Calculated properties

γ-Si3N4 | HSEsol | unit-cell parameter a 7.682 Å; vs lab value: a = 7.738 Å (spinel-type high-pressure modification)
211 MAX phase Ti2AlC | B3LYP (remark: without LO-TO splitting) | ω_max(Γ) 634 1/cm
Na7Co2O6 (space group No. 15) | PBEsol | unit-cell parameter a 14.707 Å | unit-cell parameter b 5.704 Å | cell parameter along the c axis 10.439 Å | lattice parameter β 105.27 deg
K2CuGa3Se6 (space group No. 15) | PBE | unit-cell parameter a 11.192 Å | unit-cell parameter b 11.222 Å | cell parameter along the c axis 21.122 Å
Fe2B2O5 (space group No. 2) | r²SCAN (remark: in its own antiferromagnetic order) | magnetization M 0.00 μB/atom
epsilon-FeSi (space group No. 198) | r2SCAN+D4 (remark: in its own antiferromagnetic order) | magnetization M 0.00 μB/atom; vs lab value: FeSi (phase not stated): saturation moment per atom = 0.1 μB (5 K, disordered alloy, per Fe atom, magnetisation measurements)
spinel MnCr2S4 | HSE06 | unit-cell parameter a 10.152 Å; vs lab value: a = 10.129 Å (spinel)
rhombohedral SbI3 (space group No. 148), geometry from r2SCAN plus rVV10 nonlocal correlation | G0W0 from PBE | calculated energy gap 2.87 eV; vs lab value: band gap = 2.2 eV
chalcopyrite AgGaS2 | r2SCAN+D4 (remark: the highest of several in any direction) | longitudinal optical phonon frequency at the Γ point 396 1/cm
cotunnite-type SrH2 | r²SCAN | formation energy per atom -0.66 eV per atom; vs lab value: formation enthalpy = -177 kJ/mol
NaBa4Sb3O12 (space group Im-3m) | PBE+D3 | electronic part of the relative permittivity (εel) 4.38
PbVO2(SeO3)F (space group Pbca) | PBE | formation energy per atom -1.71 eV per atom
rock-salt ScN (space group No. 225) | LAK | unit-cell parameter a 4.528 Å; vs lab value: a = 4.44 Å (diffraction)
scheelite SrWO4 (space group No. 88) | r2SCAN+D3 (remark: without LO-TO splitting) | ω_max(Γ) 936 1/cm; vs lab value: highest zone-centre phonon = 921 cm⁻¹ (room-temperature Raman scattering)
K3GdF6 (space group No. 14) | rev-vdW-DF2 | magnetization M 0.70 μB/atom
L21 Ni2NbSn | PBE | longitudinal elastic wave velocity 4.91 km s⁻¹ | transverse sound velocity 1.98 km s⁻¹ | Debye temperature θD 259 K; vs lab value: Debye temperature = 206 K (calorimetric, low-temperature specific heat)
cubic Laves phase ScCo2 | vdW-DF-cx | Sc spin magnetic moment ms 0.20 Bohr magnetons | Co spin magnetic moment ms 0.99 Bohr magnetons
YbP (space group Fm-3m) | vdW-DF2 | formation energy per atom -1.22 eV per atom
ErCl3 (space group No. 12) | HSE06+D3 | formation energy per atom -2.57 eV per atom; vs lab value: formation enthalpy = -970 kJ/mol, or -2.51 eV/atom (298 K)
inverse spinel CoGa2O4 (space group No. 74) | RPBE | formation energy per atom -1.34 eV per atom
C16 CuAl2 | LDA | single-crystal elastic constant C33 202 GPa | single-crystal elastic constant C44 30.9 GPa | single-crystal elastic constant C66 51.1 GPa
La5Si3 (space group No. 140) | HSE06 | formation energy per atom -0.69 eV per atom
TaPt3 (space group No. 11) | LDA | formation energy per atom -0.75 eV per atom
Sr4V2O4(Se2O5)(SeO3)4 (space group No. 43), structure from r2SCAN relaxation | r2SCAN0 | calculated energy gap 5.10 eV; vs lab value: band gap = 2.66 eV (powder, UV-vis diffuse reflectance)